Calculated properties

With DFT (PBEsol), we obtain for HgSeTeZn (#160) (-1% biaxial strain in the (10-10) plane) (remark: without LO-TO splitting) a top zone-centre optical mode of 180 cm-1.
Calculations on Ti3Pt3Ge2Si (P3m1) (-0.5% biaxial strain in the (0001) plane) with PET-OMat-S (machine-learned potential) yield a strain energy E$_s$ of 0.782 meV atom⁻¹ and a ⟨σ$_∥$⟩ (tension positive) of -1.440 GPa.
Calculations on B$_5$InP$_6$ (#38) with PBE+D3(BJ) yield a volume per atom of 16.8 Å³ per atom.
Experiment gives OSn (P4/nmm) a volume of 18.13 Å³/atom (296 K, diffraction). With r2SCAN+rVV10, we obtain for alpha-OSn a volume per atom of 17.2 Å³ per atom.